{"formula": "hexagonal Co6AgIr", "sg": "P-6m2, hexagonal", "case": "1/1 superlattice", "xc": "GGA-PBE", "volumetric mass density [g cm⁻³]": 11.12, "average nearest-neighbor distance [Å]": 2.506, "lattice parameter a [Å]": 5.207, "lattice parameter c [Å]": 4.159, "average nearest-neighbor distance around Ir (CN = 12) [Å]": 2.602, "average nearest-neighbor distance around Ag (CN = 12) [Å]": 2.613}
{"formula": "Sn2SeTe", "sg": "R-3m", "xc": "GGA-PBEsol", "atomic volume [Å^3/atom]": 28.6}
{"formula": "BiSbSe3", "case": "two-dimensional structure, two monolayers in the same orientation, selenium above selenium", "xc": "LDA", "electron affinity (EA) [eV]": 5.31}
{"formula": "tetragonal In2GaAlAs4", "sg": "P-4m2, tetragonal", "xc": "RPBE", "calculated energy gap [eV]": 0.40}
{"formula": "WS2 (tungsten disulfide)", "case": "two-dimensional structure, two monolayers stacked with a 180° twist, sulfur over hollow sites", "xc": "PBE+D3(BJ)", "E_vac − E_VBM [eV]": 5.26}
{"formula": "CsRbSe", "sg": "P4/nmm", "case": "1 + 1 superlattice", "xc": "PET-OMat-S (machine-learned potential)", "atomic volume [Å^3/atom]": 48.0}
{"formula": "trigonal LaYO3 (lanthanum yttrium oxide)", "sg": "P-3m1, trigonal", "case": "2/2 superlattice", "xc": "PET-MAD-S 1.6 (machine-learned potential)", "atomic volume [Å^3/atom]": 14.9}
{"formula": "orthorhombic YTaSi2", "sg": "Pmc21, orthorhombic", "xc": "GGA-PBE", "remark": "doubtful: it includes the strain energy of another functional's geometry", "formation enthalpy [eV/atom]": -0.53}
{"formula": "hexagonal Mn3Sn", "sg": "P63/mmc, hexagonal", "xc": "GGA-PBE", "formation enthalpy [eV/atom]": 0.12}
{"formula": "SnSSe", "case": "sheet, two layers, turned 180°, Se over Se", "xc": "PBE+D3(BJ)", "calculated E_g (direct) [eV]": 1.196}
{"formula": "trigonal Pd3CoS2Te2", "sg": "P3m1, trigonal", "xc": "PET-OMat-S (machine-learned potential)", "formation enthalpy [eV/atom]": -0.19}
{"formula": "orthorhombic LaPd2GaSb", "sg": "Pma2, orthorhombic", "case": "2/2 superlattice", "xc": "r²SCAN", "electronic density of states near the Fermi level (within about 0.4 eV) [states/eV per atom]": 0.500}
{"formula": "HfVO4", "sg": "I-4m2", "xc": "r²SCAN", "remark": "doubtful: it includes the strain energy of another functional's geometry", "formation enthalpy [eV/atom]": -3.17}
{"formula": "Cd2Zn2TeSe2S", "sg": "R3m", "case": "1 + 1 superlattice", "xc": "GGA-PBEsol", "conduction-band effective mass [mₑ]": 0.07}
{"formula": "tetragonal Li2SrTaNbO7", "sg": "P4/mmm, tetragonal", "case": "2/2 superlattice", "xc": "GGA-PBEsol", "calculated energy gap [eV]": 1.58}
{"formula": "ScVSiGe", "sg": "P21", "case": "2 + 2 superlattice", "xc": "WC", "formation enthalpy [eV/atom]": -0.58}
{"formula": "cubic PbCl2 (lead(II) chloride)", "sg": "Fm-3m, cubic", "xc": "GLLB-SC", "calculated energy gap [eV]": 5.72, "lab value": "PbCl2 (Pnma): band gap = 4.86 eV (probably a direct gap, at an unstated temperature, from optical spectra, on microcrystals embedded in NaCl)"}
{"formula": "tetragonal Ba4BiSb", "sg": "I4mm, tetragonal", "case": "1/1 superlattice", "xc": "WC", "remark": "doubtful: it includes the strain energy of another functional's geometry", "formation enthalpy [eV/atom]": -0.85}
{"formula": "orthorhombic SnPbSi2CGe3", "sg": "Pmm2, orthorhombic", "case": "1/1 superlattice", "xc": "r²SCAN", "formation enthalpy [eV/atom]": 0.34}
{"formula": "matlockite-type BaFBr", "sg": "P4/nmm, tetragonal", "xc": "PBE+SOC", "atomic volume [Å^3/atom]": 26.3, "lab value": "volume = 25.20 Å³/atom (diffraction)"}
{"formula": "monoclinic TaWMo2As2P2", "sg": "Pm, monoclinic", "case": "1/1 superlattice", "xc": "r²SCAN", "electronic density of states near the Fermi level (within about 0.4 eV) [states/eV per atom]": 0.443}
{"formula": "triclinic In2MgZnSi2N6", "sg": "P1, triclinic", "case": "1/1 superlattice", "xc": "r²SCAN", "atomic volume [Å^3/atom]": 12.0}
{"formula": "monoclinic CdMg3Se2S2", "sg": "Cm, monoclinic", "case": "1/1 superlattice", "xc": "GGA-PBEsol", "formation enthalpy [eV/atom]": -1.12}
{"formula": "monoclinic SnGeSeTe", "sg": "Pm, monoclinic", "xc": "LDA", "orientationally averaged effective hole mass (harmonic average) [mₑ]": 0.351}